Computed values

MACE-MPA-0 (machine-learned potential) run on TaRh2Al (space group #139) (remark: without LO-TO splitting) finished: highest zone-center phonon = 266 cm⁻¹
HISS run on InVO4 (indium vanadate) (space group #88), same cell size and shape as ScVO4 (remark: without LO-TO splitting) finished: highest zone-center phonon = 920 cm⁻¹; vs experiment: unstrained InVO4 (Cmcm): highest zone-centre phonon = 918 cm⁻¹ (Raman)